DFT results

r2SCAN meta-GGA gives Pt$_2$NiNaO$_6$ (C2/m) (remark: the magnetic order is undecided) a net magnetization of 0.00 μB/atom. r2SCAN meta-GGA gives rock-salt LaP (Fm-3m) a mean atomic volume of 28.0 Å³/atom. When it is measured, the volume is 27.18 Å³/atom (diffraction). r2SCAN+D4 gives Bi$_8$Se$_3$ (R-3m) a heat of formation of -0.19 eV atom⁻¹. HSE06 hybrid DFT gives beta-OsP$_4$ a net magnetization of 0.00 μB/atom. r2SCAN+rVV10 predicts that a (105)-oriented surface of Mo$_2$Ta (I4/mmm) has a surface energy of 3.75 J/m2. HSE06 hybrid DFT predicts that Ba2MoO3F4 (Cc) has a theoretical band gap of 4.70 eV. r2SCAN+rVV10 gives Tl2CO3 (C2/m) a mean atomic volume of 17.1 Å³/atom. r2SCAN+D4 gives B13AsSe14 (R3) (no spin) a heat of formation of -0.11 eV atom⁻¹. the study of a defect (r2SCAN+rVV10, against HSE06's band edges) predicts that the point defect $\mathrm{Ag_{i}}$ in In$_4$CdAs$_4$S (R3m) has a formation energy of the defect with the Fermi level at mid-gap, under growth conditions that favour it of 0.85 eV and a midgap interstitial formation energy E$_{form}$ relative to the elemental phase of 0.85 eV. r2SCAN meta-GGA gives Mg$_7$GeSb$_8$F$_{40}$ (P1) a theoretical band gap of 4.52 eV. r2SCAN meta-GGA predicts that a (0001)-oriented surface of Cu$_3$NaSb$_2$ (P-3m1) has a WF of 2.04 eV. r2SCAN meta-GGA gives a (100)-oriented surface of defect zinc-blende Si$_3$P$_4$ a surface energy of 0.77 J/m2. RPBE gives a (110)-oriented surface of Heusler AlTiCu$_2$ an E$_{ads}$(N) from RPBE of -1.91 eV. r2SCAN meta-GGA predicts that SrLaN2 (C2/m) has a rigidity modulus of 35 GPa and a modulus of elasticity in tension of 86 GPa. GGA-PBEsol predicts that Al$_4$CoFe$_3$ (P4/mmm) has a heat of formation of -0.41 eV atom⁻¹. r2SCAN+rVV10 predicts that CdHg$_2$ (I4/mmm) has a bulk modulus B$_0$ of 50 GPa. an optimally tuned hybrid with spin-orbit coupling predicts that MgSnB$_2$O$_6$ (R-3) has a theoretical band gap of 7.30 eV. r2SCAN+rVV10 gives Sc$_4$C$_5$ (Pbam) a D$_{calc}$ of 3.47 g/cm3, a decomposition energy (negative if stable) of 22 meV atom⁻¹, a cohesive energy of 6.72 eV atom⁻¹ and a total DOS at the Fermi energy of 0.31 per eV per atom. the study of doping limits (r2SCAN+rVV10, against HSE06's band edges) predicts that HgTl$_2$Cl$_8$ (C2/m) has an n-type pinning energy below the CBM of 0.58 eV. PBE0 gives PbGeF6 (R-3) a mean atomic volume of 17.4 Å³/atom. HSE06 hybrid DFT gives β-RhLiO$_2$ a theoretical band gap of 3.39 eV. r2SCAN meta-GGA predicts that AlLaRaO$_4$ (P2$_1$2$_1$2$_1$) has a high-frequency dielectric constant ε$_∞$ (r2SCAN) of 3.89. r2SCAN meta-GGA gives Ti$_3$Mn$_2$O$_8$ (P4$_3$32) a mean atomic volume of 11.8 Å³/atom. r2SCAN meta-GGA predicts that Pt$_2$KSe$_3$ (P-3m1) has a mean atomic volume of 26.1 Å³/atom. r2SCAN meta-GGA gives the (011) surface of RbPrZnSe3 (Cmcm) a surface energy of 0.39 J/m2. r2SCAN meta-GGA gives Ga$_3$Ni$_{12}$Nb (P4/mmm) a D$_{calc}$ of 9.24 g/cm3, a decomposition energy (negative if stable) of 0 meV atom⁻¹, a cohesive energy of 4.72 eV atom⁻¹ and a total DOS at the Fermi energy of 0.49 per eV per atom. HSE06+D3 gives AgCuIn2Te4 (I-4) a theoretical minimum direct band gap of 1.14 eV, a theoretical band gap in the presence of spin-orbit coupling of 0.88 eV, a D$_{calc}$ of 6.18 g/cm3 and a decomposition energy (negative if stable) of 3 meV atom⁻¹. r2SCAN meta-GGA gives a (001)-oriented surface of BaSiN$_2$ (Cmce) an ionisation energy I at the semilocal level of 3.50 eV and a χ (semilocal DFT) of 0.08 eV. r2SCAN meta-GGA predicts that a (021)-oriented surface of Fe$_6$Ge$_5$ (C2/m) (remark: on (021), O next to Fe, H to Ge) has a H$_2$O dissociation barrier starting from the gas-phase molecule at the r2SCAN level of 0.71 eV. r2SCAN meta-GGA predicts that Nb$_4$CuSr$_{23}$O$_{32}$ (Cm) (remark: the magnetic order is undecided) has a maximum local magnetic moment of 0.39 μ_B, a volume magnetization μ$_{0M}$ of 0.01 T and an energy of the lowest non-ferromagnetic order relative to the ferromagnetic state of 0.0 meV per magnetic atom. r2SCAN meta-GGA predicts that Os$_2$Bi$_5$O$_{12}$ (C2/m) has a heat of formation of -1.20 eV atom⁻¹. BEEF-vdW predicts that VTe$_2$ (C2/m) (compare: structure) (remark: relaxed again to a c axis 7% longer than its try's) has a formation energy calculated with the BEEF-vdW functional of -0.287 eV atom⁻¹, a formation energy uncertainty from the BEEF-vdW ensemble of 0.153 eV atom⁻¹, a standard deviation σ of ΔE vs. the lower-energy crystal structure in the trial report of 99 meV atom⁻¹ and an ensemble fraction with E < E(lower structure reported in the trial) of 50 %.